Simulation summary

At the LDA level, orthorhombic ZrTi₃O₈ in C222, orthorhombic (-1.5% uniaxial strain along [001]) shows a calculated smallest direct gap of 2.172 eV. At the PET-OMat-S (machine-learned potential) level, monoclinic SnZnSeTe in Pm, monoclinic (-2% biaxial strain in the (001) plane) shows a volume of 30 Å³/atom. According to PBEsol, orthorhombic Hf₂ZrTiO₈ in C222, orthorhombic (+4.5% biaxial strain in the (001) plane) (remark: doubtful) has a mean electron mass of 1.00 m_e. At the PBE+U level, cubic Mg₃LaMn₄O₁₂ in Im3̄, cubic shows a lattice constant a of 7.456 Å. At the PBE+D3(BJ) level, matlockite-type CaHBr (-1% biaxial strain in the (001) plane) shows an energy relative to the unstrained cell of 0.820 meV/atom and a mean in-plane stress, positive in tension of -0.704 GPa. At the MACE-MPA-0 (machine-learned potential) level, rhombohedral MnSnSe₃ in R3, rhombohedral shows an energy of formation of -0.4 eV/atom. At the PBE level, IrCu3 in C2/m shows a density of states within about 0.2 eV of the Fermi level of 0.678 states/eV per atom and a mean Fermi velocity of 3.773 10⁵ m/s. At the PBE+U level, GdSO4F in Pnma shows a lattice constant a of 8.534 Å, a lattice constant b of 7.096 Å and a lattice constant c of 6.507 Å. In the lab, it shows a = 8.436, b = 7.018, c = 6.434 Å (single crystal, single-crystal structure determination, on the paper's own axes). According to r²SCAN, hexagonal WN in P6₃mc, hexagonal (+1% biaxial strain in the (0001) plane) has a strain normal to the (0001) plane of -0.712 %. At the vdW-DF-cx level, cubic TlMgLaMoO₆ in F4̄3m, cubic (on the lattice of KMgLaMoO6) shows a calculated smallest direct gap of 1.606 eV. At the RPBE+D3 level, hexagonal NaS₂ in P6₃/mmc, hexagonal shows an energy of formation of 0.2 eV/atom. Measurements on Na2S4 (tetragonal) find a formation enthalpy of -411 kJ/mol (298 K). According to MACE-MPA-0 (machine-learned potential), rhombohedral Cs₂ZrBr₃I₃ in R3m, rhombohedral (+3% biaxial strain in the (0001) plane) has an energy relative to the unstrained cell of 2.966 meV/atom and a mean in-plane stress, positive in tension of 0.306 GPa.